Simulation summary

Compound  Space group  Case  lab value  Functional  Remark  Result
orthorhombic tridymite (silica)  C2221  -  volume = 15.08 Å³/atom (diffraction)  PBE+D3(BJ)  -  volume per atom 14.3 Å³/atom
tetragonal Ge3Si  P-4m2  -  -  revPBE  -  formation enthalpy 0.02 eV atom⁻¹
trigonal calcium orthogermanate (Ca2GeO4)  P-3m1  -  -  rigid-ion Morse (force field)  -  ΔE relative to P21/c 88.21 meV atom⁻¹
orthorhombic Fe4Co5Pd  Cmmm  -  -  SevenNet-0 (machine-learned potential)  doubtful: it relaxed to a cell whose proportions differ from the given one's by over 8%  formation enthalpy 0.03 eV atom⁻¹
tetragonal ZrSi5N8  I-4  -  -  GFN1-xTB (tight binding)  doubtful  hole effective mass (harmonic mean over directions) 3.223 m0
rhombohedral ScInO3  R32  -  -  SevenNet-l3i5 (machine-learned potential)  -  G_H 64.44 GPa; Hill Young's modulus E_H 170.8 GPa; stiffness matrix element C11 268.0 GPa; stiffness matrix element C12 141.1 GPa; stiffness matrix element C13 111.9 GPa; stiffness matrix element C33 219.4 GPa
trigonal RuCo  P3m1  -2% biaxial strain parallel to (0001)  -  GGA-PBEsol  -  net spin moment 0.51 μ_B/atom
trigonal InGaP2  P3m1  -  InGaP2 (alloy, F-43m): highest zone-centre phonon = 372 cm⁻¹ (infrared transmission)  GFN1-xTB (tight binding)  without LO-TO splitting  maximum zone-center phonon frequency (no LO-TO splitting) 341 cm^-1
trigonal LaNdO3  P3m1  -  -  MACE-MPA-0 (machine-learned potential)  -  B_0 117 GPa
hexagonal HfLu  P-6m2  with the lattice vectors of HfZr  -  GGA-PBE  -  ⟨d_NN⟩ 3.162 Å; average distance from the Lu site to its 12 nearest neighbors 3.189 Å
trigonal TlGaAlSb3  P3m1  -  -  HSE06  -  calculated band-gap energy 0.00 eV
orthorhombic In5AlAs4N2  Pmm2  -  -  LAK  doubtful: it includes the strain energy of another functional's geometry  formation enthalpy -0.25 eV atom⁻¹
monoclinic BST50 (BaSrTi2O6)  Pm  +2.4% biaxial strain parallel to (100)  -  GGA-PBEsol  -  a-axis length 3.881 Å; unit-cell parameter b 4.028 Å; c 8.090 Å; ρ 5.470 g/cc; ⟨d_NN⟩ 2.077 Å; d_max from Sr to its first coordination shell 2.922 Å
orthorhombic LaReFeSi2  Imma  -  -  GGA-PBE  -  a-axis length 3.914 Å; unit-cell parameter b 4.204 Å; c 21.11 Å
face-centered cubic erbium  -  -  Er (P63/mmc): saturation moment per atom = 9.1 μB (0 K)  PW91  -  net spin moment 2.56 μ_B/atom
Ca6GaN5  P63/mcm  -  -  r²SCAN+D3(BJ)  -  stiffness matrix element C13 32.22 GPa; stiffness matrix element C33 169.0 GPa; stiffness matrix element C44 17.88 GPa; Hill-averaged Poisson ratio 0.308
cubic hafnium(IV) nitride (Hf3N4)  I-43d  -  Hf3N4 (amorphous): static permittivity = 30 (film, grown by atomic layer deposition)  GGA-PBEsol  -  ε_s 13.8
tetragonal Ta3W2C5  I4/mmm  -  -  PET-OMAD-S (machine-learned potential)  -  B_0 327 GPa
rhombohedral InGaSn2O6  R3  -  -  GGA-PBE  -  formation enthalpy -1.44 eV atom⁻¹
rhombohedral NaAgO  R3m  -  -  MACE-MPA-0 (machine-learned potential)  -  G_H 13.39 GPa; Hill Young's modulus E_H 37.00 GPa; stiffness matrix element C11 75.06 GPa; stiffness matrix element C12 44.72 GPa; stiffness matrix element C13 45.26 GPa; stiffness matrix element C33 55.44 GPa
hexagonal MoSSe  P-6m2  +2.25% shear, axes [11-20] and [1-100]  MoSSe (P3m1): highest zone-centre phonon = 442 cm⁻¹ (film, 1 layer, 10 K, Raman)  PBE+D3(BJ)  without LO-TO splitting  maximum zone-center phonon frequency (no LO-TO splitting) 455 cm^-1
NdSn2Pb  P4/mmm  -  -  LAK  -  density of states within about 0.2 eV of the Fermi energy 0.912 states/eV per atom; spin polarisation near the Fermi level 50.04 %; largest single-site spin moment (m_max) 3.215 μ_B
tetragonal Fe3Co2Pt  P4/mmm  -  -  GGA-PBEsol  -  volume per atom 11.9 Å³/atom
Cu2O  Pn-3m  +3% shear strain between [001] and [110]  unstrained Cu2O (Pn-3m): band gap = 2.17 eV  GGA-PBE  -  calculated band-gap energy 0.44 eV
rutile tungsten dioxide  P42/mnm  -  WO2 (P21/c): volume = 11.09 Å³/atom (diffraction)  PET-OMAD-S (machine-learned potential)  -  volume per atom 11.0 Å³/atom
Y3Sc3FeSb2  Amm2  -  -  LAK  doubtful: it includes the strain energy of another functional's geometry  formation enthalpy -0.44 eV atom⁻¹
tetragonal stannous fluoride (SnF2)  P41212  +2% biaxial strain parallel to (110)  -  GGA-PBE  -  strain component in the direction normal to (110) -0.179 %
monoclinic Ta6CN5  P2/m  -  -  GGA-PBE  -  density of states within about 0.4 eV of the Fermi energy 0.377 states/eV per atom
rhombohedral MgInAlO4  R3m  -  -  PBE+D4  -  calculated minimum direct band gap 2.814 eV
monoclinic Ni5Au2  C2/m  -2% biaxial strain parallel to (001)  -  GGA-PBE  -  net spin moment 0.37 μ_B/atom
trigonal lanthanum titanium trioxide (LaTiO3)  P3m1  -  LaTiO3 (Pm-3m): volume = 12.05 Å³/atom (diffraction)  SevenNet-l3i5 (machine-learned potential)  -  volume per atom 13.9 Å³/atom
monoclinic AsSb3Se2Te4  Pm  -  -  PBE+D3(BJ)  -  average distance from the As site to its 6 nearest neighbors 2.842 Å